Computed values

Compound  Symmetry  System  Theory  Remark  Result  expt.
SnGe2SiO8  Cmmm, No. 65  -1.6% uniaxial strain along [010]  MACE-MPA-0 (machine-learned potential)  -  E(ε) − E(0) 3.301 meV per atom; uniaxial stress (+ tensile, − compressive) -6.746 GPa  -
δ-SnAu  -  -  DFT-LDA  -  elastic tensor component C13 74.19 GPa; elastic tensor component C33 185.0 GPa; elastic tensor component C44 33.20 GPa; Poisson's ratio (Hill) 0.388; longitudinal sound speed in the polycrystalline material 3.360 km s⁻¹; polycrystalline transverse sound velocity 1.436 km s⁻¹  Poisson's ratio = 0.3 (hexagonal, resonance)
Cs-Rb-Ca-Bi compound CsRbCa2Bi2  P4mm, No. 99  -  GGA-PBEsol  doubtful  m_h* (harmonic average over directions) 2.390 m0  -
Ga4Al3N3As4  Imm2, No. 44  +3% biaxial strain in the (010) plane, other dimensions held  GGA-PBEsol  -  E(ε) − E(0) 20.62 meV per atom; half-trace of the in-plane stress tensor (compression negative) 6.173 GPa  -
Sr2FeAsO6  I4/m, No. 87  spins ferromagnetic  evGW@r2SCAN  -  theoretical band gap 4.37 eV  -
CsRbH2  P4/mmm  -1.2% biaxial strain in the (110) plane  GGA-PBEsol  -  theoretical band gap 2.37 eV  -
Yb-Pd-Pt compound YbPd2Pt  P4/mmm, No. 123  -0.8% biaxial strain in the (001) plane  r²SCAN  doubtful: the average over energy may be far from the value at the Fermi level itself, and can even change the other way  near-Fermi-level density of states (DOS, window half-width ≈ 0.2 eV) 4.470 states/eV per atom  -
La-Ni-Ga compound La3Ni4Ga2  C2/m, No. 12  +1.6% biaxial strain in the (100) plane, other dimensions held  MACE-MPA-0 (machine-learned potential)  -  E(ε) − E(0) 5.180 meV per atom; half-trace of the in-plane stress tensor (compression negative) 2.521 GPa  -
zirconium gold fluoride (ZrAuF6)  Fm-3m, No. 225  -  DFT-LDA  -  near-Fermi-level density of states (DOS, window half-width ≈ 0.2 eV) 0.736 states/eV per atom  -
sodium calcium lutetium hydride (NaCaLuH6)  P-6, No. 174  +1.6% biaxial strain in the (11-20) plane, other dimensions held  MN15  -  theoretical minimum vertical band gap 6.510 eV  -
C34H16  P21/c  -1.5% biaxial strain in the (001) plane  RS-DDH  -  theoretical minimum vertical band gap 2.756 eV  -
Mn5Ni  Pmmm  -  SevenNet-l3i5 (machine-learned potential)  -  volume 11.4 Å³/atom  -
Ta-Nb-W compound Ta2NbW8  C2/m, No. 12  -  MACE-MPA-0 (machine-learned potential)  -  volume 16.6 Å³/atom  -
C2H6Hg  P2_1/c, No. 14  -  HLE17  -  electron effective mass 0.88 m0  -
TaPt2Se3Te3  P3m1, No. 156  -  r2SCAN+D3(BJ)  -  volume 24.2 Å³/atom  -
titanium hafnium molybdenum carbide (Ti2HfMoC4)  C2/m, No. 12  +1.5% biaxial strain in the (001) plane, other dimensions held  r2SCAN+D3(BJ)-ATM+SOC  -  near-Fermi-level density of states (DOS, window half-width ≈ 0.2 eV) 0.329 states/eV per atom  -
Kr  Im-3m, No. 229  -  DD-r2SCANH  -  theoretical band gap 12.18 eV  Kr (Fm-3m): band gap = 11.59 eV
Mo-Rh compound MoRh5  Cmmm, No. 65  -  r²SCAN  -  θ_D^el 497.4 K  -
In4AlP3As2  I-4m2, No. 119  -  r²SCAN  -  bulk modulus K 68 GPa  -
Rh7Ag  Fm-3m  -1.2% biaxial strain in the (001) plane  r²SCAN  -  volume 13.9 Å³/atom  -
CsRbNiC2  P-6m2  -  r2SCAN+rVV10  doubtful  electron effective mass 0.30 m0  -
SrCa4Ag5  P4/mmm  +0.5% biaxial strain in the (001) plane  r2SCAN+SOC  -  near-Fermi-level density of states (DOS, window half-width ≈ 0.2 eV) 0.679 states/eV per atom  -
RaMgAsH  P3m1, No. 156  -  SCAN+rVV10  -  ΔE_f -0.90 eV atom⁻¹  -
Mn-Co-Zn compound MnCo2Zn3  Cmmm, No. 65  +0.5% biaxial strain in the (001) plane  MACE-MPA-0 (machine-learned potential)  -  volume 12.8 Å³/atom  -
Ti-Pd compound Ti3Pd5  P4/mmm, No. 123  -1.2% uniaxial strain along [100]  HSE03  -  near-Fermi-level density of states (DOS, window half-width ≈ 0.2 eV) 0.522 states/eV per atom; E(ε) − E(0) 0.306 meV per atom; uniaxial stress (+ tensile, − compressive) -0.555 GPa  -
scandium arsenide (Sc3As4)  I-43d, No. 220  -  GGA-PBEsol  -  near-Fermi-level density of states (DOS, window half-width ≈ 0.4 eV) 0.629 states/eV per atom  -
Pd-Cu-Sn compound Pd4Cu3Sn  I4/mmm, No. 139  -  r²SCAN  -  ΔE_f -0.29 eV atom⁻¹  -
Pt-Co compound PtCo8  I4/mmm, No. 139  -  GGA-PBEsol  -  R(589 nm) 67.90 %; refractive index n (λ = 589 nm) 2.926; k (589 nm) 4.588; refractive index n (λ = 193 nm) 1.263; k (193 nm) 1.941  -
Ni-Pd compound Ni5Pd  P4/mmm, No. 123  -  EAM (force field)  -  bulk modulus K 162 GPa  -
LaHfNO2  Imma, No. 74  at 2.5 GPa  r²SCAN  doubtful  electron effective mass 0.69 m0  -
La-Tl compound La3Tl  Pm-3m, No. 221  -  HSE  -  theoretical band gap 0.00 eV  band gap = 0 eV (L1_2, AuCu3 type, a metal, no gap)
Mn-Ni-Sn compound Mn2NiSn  P4/mmm, No. 123  -  GGA-PBEsol  -  volume 13.5 Å³/atom  -